Calculated properties

| Crystal | Symmetry | System | Theory | Remark | Result | experiment |
|---|---|---|---|---|---|---|
| TiAl3-type Pt$_{3}$V | - | - | r²SCAN+rVV10 | - | atomic volume 14.6 Å3/atom | volume 14.58 Å³/atom (diffraction) |
| RuNb$_{5}$ | P4/mmm | +2% biaxial strain in the (001) plane | DFT (r2SCAN) | - | lattice parameter along the a axis 3.304 angstrom; cell length c 9.648 angstrom; density 8.918 g cm⁻³; mean nearest-neighbour distance 2.826 angstrom; d$_{min}$(Ru–first shell) 2.802 angstrom; longest Ru bond length in the first coordination shell 2.802 angstrom | - |
| BeNa$_{2}$GeP$_{2}$ | P3m1 | - | DFT (r2SCAN) | - | E$_{form}$ -0.46 eV atom⁻¹ | - |
| Ag$_{4}$Sr | I4/mmm | +1.6% biaxial strain in the (100) plane | DFT-PBEsol | - | atomic volume 22.3 Å3/atom | - |
| Pb3TeSeI2 | Cm | - | SevenNet-0 (machine-learned potential) | without LO-TO splitting | highest-frequency Γ mode without LO–TO splitting 121 cm^-1 | - |
| BeRbSb | P6$_{3}$/mmc | - | PET-OMAD-S (machine-learned potential) | - | atomic volume 28.7 Å3/atom | - |
| GaIn$_{2}$S | Cmcm | -2% biaxial strain in the (010) plane | DFT-PBEsol | - | atomic volume 21.5 Å3/atom | - |
| SnAgEr | P$\bar{6}$2m | - | DFT-PBEsol | - | mean density of states in a window of roughly ±0.2 eV centred on E$_{F}$ 2.716 states/eV per atom; spin polarisation near the Fermi level -85.09 %; maximum local spin moment 2.498 Bohr magnetons | - |
| SnCdPb$_{2}$Te$_{4}$ | Cccm | - | hybrid DFT (HSE06) | - | mean density of states in a window of roughly ±0.4 eV centred on E$_{F}$ 0.040 states/eV per atom | - |
| Ce2Pd4CuGa3 | P-4m2 | - | mBEEF | - | net magnetization 0.23 Bohr magnetons per atom | - |
| RuCr$_{3}$V$_{2}$ | R$\bar{3}$m | on the lattice of Ta2Cr3Ru | DFT (r2SCAN) | - | mean density of states in a window of roughly ±0.2 eV centred on E$_{F}$ 1.229 states/eV per atom; spin polarisation near the Fermi level 23.77 %; maximum local spin moment 1.345 Bohr magnetons | - |
| MnAgS$_{2}$ | R3m | on the lattice of AgMnSe2 | DFT-PBEsol | - | orbital magnetic moment of the most magnetic element 0.002 Bohr magnetons | - |
| Sr2CdZnO2Se2 | P3m1 | on the lattice of Sr2CdZnO2S2 | MACE-MPA-0 (machine-learned potential) | - | compression modulus 78 GPa | - |
| InK$_{2}$CsBr$_{4}$ | I4/mmm | at 4 GPa | DFT (LDA) | - | hole eff. mass (directional harmonic avg.) 0.327 m_0 | - |
| C$_{6}$H$_{16}$CoN$_{10}$O$_{8}$ | P$\bar{1}$ | +3.6% biaxial strain in the (001) plane, other dimensions held | HSE06+D3 | - | net magnetization 0.07 Bohr magnetons per atom | - |
| chalcopyrite-type SnZnP$_{2}$ | - | - | PBE0 | - | calculated E$_{g}$^dir 2.324 eV | band gap 1.45 eV (chalcopyrite) |
| C12Cl8AuN5O3 | C2 | - | SevenNet-l3i5+D3(BJ) (machine-learned potential) | - | atomic volume 18.6 Å3/atom | - |
| KDyTe2 | R-3m | - | MACE-MPA-0 (machine-learned potential) | - | compression modulus 29 GPa | - |
| UBa$_{2}$P$_{2}$O$_{10}$ | C2/m | +0.75% biaxial strain in the (100) plane | hybrid DFT (HSE06) | - | longest Ba bond length in the first coordination shell 3.342 angstrom; lattice strain Δd/d$_{0}$ of the (100) planes -0.540 % | - |
| Ag | Im-3m | - | DFT-PBEsol | - | density 10.69 g cm⁻³; mean nearest-neighbour distance 2.792 angstrom; lattice parameter along the a axis 3.224 angstrom; average Ag-site bond length (8 nearest neighbors) 2.792 angstrom | Ag (Fm-3m): density 10.5 g/cm³ (pure) |
| BaSrAg2O8 | P1 | - | hybrid DFT (HSE06) | - | calculated E$_{g}$ 2.12 eV | - |
| TiS2 | - | sheet, +1% biaxial strain in its plane | DFT (r2SCAN) | without LO-TO splitting | highest-frequency Γ mode without LO–TO splitting 385 cm^-1 | - |
| VTa$_{3}$C$_{4}$ | Pm$\bar{3}$m | - | AM05 | - | mean density of states in a window of roughly ±0.2 eV centred on E$_{F}$ 0.440 states/eV per atom | - |
| Pb$_{5}$Mg$_{3}$S$_{8}$ | R3m | on the lattice of Mg3Cd5S8 | hybrid DFT (HSE06) | - | calculated E$_{g}$ 0.89 eV | - |